Computed values

* NaNi3O5 (P21/m, No. 11): r2SCAN average volume per atom 9.5 Å^3/atom
* Ag3BiTe3 (R-3): r²SCAN+rVV10 average volume per atom 27.9 Å^3/atom
* TcAlGe (I4mm, No. 107): r2SCAN bulk modulus K 189 GPa
* SmCu2Al (P63/mmc, No. 194): r2SCAN average volume per atom 18.1 Å^3/atom
* Tm2Mn2Co15 (R-3m, No. 166): r2SCAN bulk modulus K 160 GPa
* Ti5Al2Sn (I4/mmm, No. 139): PBEsol enthalpy of formation -0.37 eV/atom
* Li8TaNb7O24 (R3, No. 146): r2SCAN bulk modulus K 91 GPa
* antiperovskite Ni3CdN: LDA average volume per atom 10.6 Å^3/atom [expt.: volume = 11.40 Å³/atom (diffraction)]